Computed values

We ran SevenNet-0 (machine-learned potential) on rhombohedral antimony [R-3m] (+1% biaxial strain in the (0001) plane) and found that its lowest optical phonon at the zone centre (negative if imaginary) is 92.89 cm⁻¹. We ran DFT (LDA) on 4H-silicon carbide (+2.4% uniaxial strain along [1-100]) (remark: doubtful: the result may have an error that comes from the set-up or the analysis) and found that its mean electron effective mass is 0.33 electron masses. Experimentally, unstrained SiC (4H, P63mc) has an electron mass of 0.36 m_e (conductivity). When Nb2FeCo3 [P63/mmc] is calculated with DFT-PBE, the formation energy is -0.16 eV per atom. When Zn3SSeTe [P3m1] is calculated with DFT-PBE, the mean electron effective mass is 0.09 electron masses. When KNbO3 (potassium niobium oxide) [Pm-3m] (+1.5% biaxial strain in the (001) plane) is calculated with LAK, the volume is 13.7 Å³ per atom. Measurements on unstrained KNbO3 (P4mm) find a volume of 12.98 Å³/atom (diffraction). We ran DFT-PBE on c-boron phosphide (+3% uniaxial strain along [111]) and found that its volume is 12.1 Å³ per atom. Measurements on unstrained BP (F-43m) find a volume of 11.77 Å³/atom (diffraction). We ran non-SCC DFTB+LJ (tight binding) on a 2D slab of MoS2 (molybdenum disulphide) (+1.5% biaxial strain in its plane) and found that its computed smallest direct gap is 1.447 eV. We ran DFT-PBEsol on wurtzite-derived magnesium germanium nitride (+3% biaxial strain in the (001) plane) and found that its volume is 12.2 Å³ per atom. When InTiAs2 [P3m1] is calculated with PET-OMat-S (machine-learned potential), the bulk modulus is 53 GPa. When Mg2ZnO3 [P-3m1] (+1.6% uniaxial strain along [0001]) is calculated with PET-OMat-S+D3(BJ) (machine-learned potential), the energy relative to the unstrained cell is 2.252 meV/atom and the uniaxial stress, positive in tension is 4.729 GPa. When TaMo3N4 [P-3m1] is calculated with DFT-PBE, the density is 10.61 g/cm³, the mean distance to the nearest neighbour is 2.174 Å, the lattice constant a is 2.871 Å, the lattice constant c is 11.50 Å and the mean distance from the Ta site to its 6 nearest neighbours is 2.251 Å. We ran DFT-PBEsol on Sn5Ge [F222] (-3% biaxial strain in the (001) plane, other dimensions held) and found that its density of states within about 0.2 eV of the Fermi level is 0.417 states/eV per atom, its energy relative to the unstrained cell is 21.76 meV/atom and its mean in-plane stress, positive in tension is -4.759 GPa.